1. WVMo2O8 (Pmmm, no. 47): DFT-PBEsol (remark: doubtful: it includes the strain energy of another functional's geometry) formation energy per atom -2.1 eV/atom
2. BiSbSeTe2 (C2/m, no. 12), C2/m order with 56% unlike pairs: PBEsol+D3(BJ) formation energy per atom -0.2 eV/atom
3. LuGa3O6 (Cm, no. 8): revPBE (remark: doubtful: it includes the strain energy of another functional's geometry) formation energy per atom -2.1 eV/atom
4. SnGeSi2O8 (Cmmm, no. 65): DFT-PBEsol formation energy per atom -2.2 eV/atom
5. Sr2CoMnO5 (P4/mmm, no. 123): revPBE formation energy per atom -2.0 eV/atom
6. Mn3Cu3ZnAl5 (P4mm): PET-OMat-S (machine-learned potential) formation energy per atom -0.2 eV/atom
7. MgZn2 (C2/c, no. 15): DFT-PBE (remark: doubtful: it includes the strain energy of another functional's geometry) formation energy per atom 0.0 eV/atom; vs observed: MgZn2 (P63/mmc): formation enthalpy = -32.7 kJ/mol (298 K, tin solution calorimetry)
8. Sb2VMoO8 (Pc, no. 7): PBE+U formation energy per atom -1.9 eV/atom